Simulation summary

crystal, space group, case, method, mean atomic volume [Å³ per atom], lab value
InV5, No. 65, -, LDA, 14, -
B2 AlFe, -, -2% [110] uniaxial strain, SevenNet-l3i5 (machine-learned potential), 12, unstrained AlFe (Pm-3m): volume = 12.32 Å³/atom (diffraction)
Ga4In4As6BiSb, No. 6, -, r2SCAN, 28, -
Ag3KRb2Sb2, No. 166, ε_biax = -1% in the (10-10) plane, r2SCAN, 33, -
V2TaTiO6, No. 146, -, r2SCAN, 11, -
SbS, P-3m1, +0.5% biaxial strain in the (0001) plane, vdW-DF3-opt2, 25, -
Pt3Fe, No. 139, ε_biax = -0.75% in the (001) plane, r²SCAN+rVV10, 14, unstrained Pt3Fe (Pm-3m): volume = 14.42 Å³/atom (diffraction)
PtNbHfS6, No. 156, ε_biax = -3% in the (0001) plane, r²SCAN+D3(BJ), 19, -